First-principles data

Task: estimate the r²SCAN+rVV10 result for InGeAs [Imm2].
Answer: bulk modulus B 61 GPa

Q: What does r2SCAN give for Ta2AuAl3 intermetallic [P6_3/mmc]?
A: The bulk modulus B is 179 GPa.

Q: What does r2SCAN give for Ti2BN [Cmcm]?
A: The bulk modulus B is 241 GPa.

Task: estimate the r2SCAN result for NiIr3O6 (nickel iridium oxide) [P2/m].
Answer: bulk modulus B 235 GPa

Q: What does r2SCAN give for X2-scandium oxyorthosilicate [C2/c]?
A: The bulk modulus B is 134 GPa.

Q: What does r2SCAN give for Zr5N6 (zirconium nitride) [C2/m]?
A: The bulk modulus B is 219 GPa.

Task: estimate the r²SCAN+rVV10 result for stannite-type Cu2CdSnTe4.
Answer: bulk modulus B 52 GPa

Task: estimate the r2SCAN result for Mg(SH)I [P6_3mc].
Answer: bulk modulus B 19 GPa

Q: What does r2SCAN give for Sc5ZrC4 (scandium zirconium carbide) [C2/m]?
A: The bulk modulus B is 118 GPa.

Q: What does PBEsol give for CaCu2Si2 [I4/mmm]?
A: The bulk modulus B is 103 GPa.
Measurements on it find a bulk modulus of 93 GPa.

Task: estimate the r²SCAN+rVV10 result for In4SnSb2Se [I-42m].
Answer: bulk modulus B 44 GPa

Q: What does r2SCAN give for Ta6W5Fe intermetallic [Immm]?
A: The bulk modulus B is 244 GPa.

Task: estimate the r²SCAN+rVV10 result for AgTe5 (silver telluride) [P-1].
Answer: bulk modulus B 41 GPa

Task: estimate the r2SCAN result for Ta4FeGa intermetallic [P4/mcc].
Answer: bulk modulus B 201 GPa

Q: What does r²SCAN+rVV10 give for zinc-blende magnesium sulfide?
A: The bulk modulus B is 61 GPa.
In experiments on MgS (Fm-3m), the bulk modulus is 78.9 GPa (powder, high-pressure equation of state).

Q: What does r²SCAN+rVV10 give for MgHgGe2P4 [I-4]?
A: The bulk modulus B is 76 GPa.

Task: estimate the r2SCAN result for CrAl3 intermetallic [I4/mmm].
Answer: bulk modulus B 102 GPa

Task: estimate the r2SCAN result for Hf2MnZn [P4/mmm].
Answer: bulk modulus B 143 GPa

Task: estimate the r2SCAN result for Sc4P3Se [Cmmm].
Answer: bulk modulus B 100 GPa

Task: estimate the r²SCAN+U result for Mg2FeO4 (magnesium iron oxide) [Cmmm].
Answer: bulk modulus B 135 GPa

Q: What does r²SCAN+rVV10 give for InSbTe2 [R3m]?
A: The bulk modulus B is 25 GPa.

Q: What does r2SCAN give for SrMg2As2 (strontium magnesium arsenide) [P-3m1]?
A: The bulk modulus B is 52 GPa.

Task: estimate the r²SCAN+rVV10 result for cubic aluminum antimonide.
Answer: bulk modulus B 57 GPa
In the lab, it shows a bulk modulus of 59.3 GPa (sphalerite, 300 K, from elastic constants, ultrasonic wave propagation).

Q: What does r2SCAN give for Zr2CAs [P63/mmc]?
A: The bulk modulus B is 169 GPa.